First-principles data

- Cr3Co3Ir2 (P-6m2), +0.8% biaxial strain in the (0001) plane: LDA atomic volume 11.3 Å³/atom
- face-centered cubic Co, -1.2% biaxial strain in the (001) plane: PET-OMat-S (machine-learned potential) atomic volume 10.7 Å³/atom; vs lab value: unstrained Co (Fm-3m): volume = 11.13 Å³/atom (diffraction)
- Sn2SSe (P4/mmm): PBE atomic volume 26.4 Å³/atom
- hexagonal Mo1 N1 (P63/mmc), +2% biaxial strain in the (0001) plane: PBE+rVV10L atomic volume 10.3 Å³/atom; vs lab value: unstrained Mo1 N1 (P63mc): volume = 10.01 Å³/atom (diffraction)